DFT results

Within HSE06@PBE, tetragonal TaSbO<sub>5</sub> (I4mm) is found to have a calculated band gap of 3.90 eV.
Measurements on SiO2 (P42/mnm) find an optical gap of 8.75 eV (single crystal, 290 K, optical absorption threshold). alpha-quartz silicon dioxide (P3<sub>1</sub>21) was studied in HSE06, where its calculated smallest direct gap equals 7.972 eV.